HSE06@PBE gives the (100) surface of LiInO2 (I41/amd) (10.8 Å film) an electron affinity of 3.4 eV.
revPBE gives a two-dimensional structure of Ga$_{6}$TeSe$_{5}$ (remark: doubtful) an electron affinity of 3.6 eV.
PBEsol gives the point defect Ga$_\text{Bi}$ (site 2 of 2) in a sheet of Bi$_{2}$ScSbTe$_{6}$ (1 in 4) (remark: doubtful) an electron affinity of 4.4 eV.
PBE+D3(BJ) predicts that a two-dimensional structure of GaInSSe (P3m1) (2 layers) (remark: doubtful) has an electron affinity of 5.0 eV.
PBEsol predicts that β-gallium oxide(1 0 0) surface (6.0 Å film) has an electron affinity of 4.9 eV. In the lab, it shows an electron affinity of 4 eV (single crystal, (100) face, photoemission spectroscopy).
LAK predicts that delafossite CuLaO$_{2}$(11$\bar{2}$0) surface (7.6 Å film) has an electron affinity of 1.6 eV.
rev-vdW-DF2 gives SnSiGe$_{2}$(11$\bar{2}$0) surface (R3m) (4.2 Å film, hydrogen-capped) an electron affinity of 3.4 eV.
r2SCAN predicts that the (11-20) surface of SnGe3 (R3m) (8.3 Å film, hydrogen-capped) has an electron affinity of 3.6 eV.
HSE06 gives a two-dimensional structure of BAs (boron arsenide) (P6$_{3}$/mmc) (2 layers) an electron affinity of 4.6 eV.
PBE gives Al$_{3}$GaN$_{3}$P(11$\bar{2}$0) surface (P3m1) (8.2 Å film) an electron affinity of 3.5 eV.
revPBE+D3(BJ) gives a two-dimensional structure of Bi$_{2}$Br$_{2}$ClI$_{3}$ (remark: doubtful) an electron affinity of 4.0 eV.
HSE06@PBE predicts that a (001) film of Na3PS4 (about 14 Å thick (on the ordered crystal's own axes), with Te for the outermost S) has an electron affinity of 3.6 eV.
HSE06 predicts that a two-dimensional structure of PtS$_{2}$ (platinum disulfide) (P$\bar{3}$m1) (2 layers) has an electron affinity of 4.6 eV.
optB88-vdW predicts that a sheet of W3MoS6Se2 (Cm) (2 layers) (remark: doubtful) has an electron affinity of 4.0 eV.
RPBE gives the (1 1 0) surface plane of AlSb (aluminum antimonide) (F$\bar{4}$3m) (8.7 Å film) an electron affinity of 4.1 eV. In the lab, it shows an electron affinity of 3.65 eV (single crystal, (110) face, photoelectric threshold minus gap).
PBE predicts that the (10$\bar{1}$0) surface plane of greenockite (cadmium sulfide) (10.9 Å film) has an electron affinity of 4.5 eV. Measurements on CdS (P63mc) find an electron affinity of 4.5 eV (n-type).
PBE+D3(BJ) gives ZnCdSe$_{2}$(11$\bar{2}$0) surface (P3m1) (6.3 Å film) an electron affinity of 4.0 eV.
PBEsol gives the (100) surface of In2AlSb3 (I-4m2) (9.1 Å film) an electron affinity of 4.0 eV.
HSE06 predicts that TiSiC$_{2}$(11$\bar{2}$0) surface (P3m1) (6.4 Å film) has an electron affinity of 3.2 eV.
PBE gives the (0 1 0) surface plane of LaTaO$_{4}$ (lanthanum tantalate) (Cmc2$_{1}$) (7.3 Å film) an electron affinity of 3.0 eV.
PBEsol predicts that tetragonal hafnium oxide(1 0 0) surface (7.1 Å film) has an electron affinity of 2.1 eV. Experimentally, HfO2 (phase not stated) has an electron affinity of 2.5 eV.
PBE+D4 predicts that AgLiF$_{2}$(11$\bar{2}$0) surface (P6$_{3}$/mmc) (4.4 Å film) has an electron affinity of 4.1 eV.
r²SCAN+D4 gives a sheet of MgIn2Se4 (R-3m) (2 layers) an electron affinity of 4.6 eV.
LDA predicts that a two-dimensional structure of BiSbS$_{3}$ (C2/m) (1 layer) has an electron affinity of 5.1 eV.